{"formula": "InGaZnO4", "sg": "R3m", "case": "-1% uniaxial strain along [0001]", "xc": "r2SCAN meta-GGA", "atomic volume [Å³ per atom]": 11.6}
{"formula": "NiAlGe", "sg": "F-43m", "case": "+0.8% uniaxial strain along [110]", "xc": "MS-PBEl", "atomic volume [Å³ per atom]": 14.7}
{"formula": "Hf3Ga5", "sg": "Pmmm", "xc": "DFT (PBEsol)", "atomic volume [Å³ per atom]": 17.2}
{"formula": "Rb2SeCl4I2", "sg": "I4/mmm", "xc": "DFT (PBEsol)", "atomic volume [Å³ per atom]": 31.8}
{"formula": "1T-SnS2", "case": "-0.8% biaxial strain in the (10-10) plane", "xc": "r2SCAN+D3(BJ)", "atomic volume [Å³ per atom]": 22.7}
{"formula": "Ba2CdO3", "sg": "P-3m1", "xc": "PET-MAD-S 1.6 (machine-learned potential)", "atomic volume [Å³ per atom]": 18.0}
{"formula": "Co2Sn2Ge", "sg": "P-3m1", "xc": "DFT (PBEsol)", "atomic volume [Å³ per atom]": 16.0}
{"formula": "Cd3Hg2S5", "sg": "R3m", "case": "-2% uniaxial strain along [0001]", "xc": "PBEsol+D3", "atomic volume [Å³ per atom]": 24.3}
{"formula": "In4Se2S", "sg": "R-3m", "case": "at 1.5 GPa", "xc": "r2SCAN+D3(BJ)", "atomic volume [Å³ per atom]": 24.1}
{"formula": "FeSi2", "sg": "P4/mmm", "experiment": "volume 12.47 Å³/atom (diffraction)", "xc": "vdW-DF3-opt1", "atomic volume [Å³ per atom]": 12.3}
{"formula": "TlIn3H4O4", "sg": "P1", "xc": "HSE06+D3(BJ)", "atomic volume [Å³ per atom]": 14.9}
{"formula": "ordered Hg0.25Zn0.5Cd0.25S0.25Se0.75", "sg": "Cm", "xc": "SevenNet-0 (machine-learned potential)", "atomic volume [Å³ per atom]": 25.9}
{"formula": "ScCo3B", "sg": "Pm-3m", "xc": "HISS", "remark": "doubtful", "atomic volume [Å³ per atom]": 12.6}
{"formula": "Tl2HSI", "sg": "P4mm", "xc": "DFT (PBEsol)", "atomic volume [Å³ per atom]": 27.9}
{"formula": "CuAg2C3N3S3", "sg": "Cm", "case": "+3.6% biaxial strain in the (001) plane", "xc": "DFT-LDA", "atomic volume [Å³ per atom]": 20.0}
{"formula": "Pd3Sn", "sg": "I4/mmm", "experiment": "Pd3Sn (Pm-3m): volume 15.71 Å³/atom (diffraction)", "xc": "r2SCAN+rVV10", "atomic volume [Å³ per atom]": 15.8}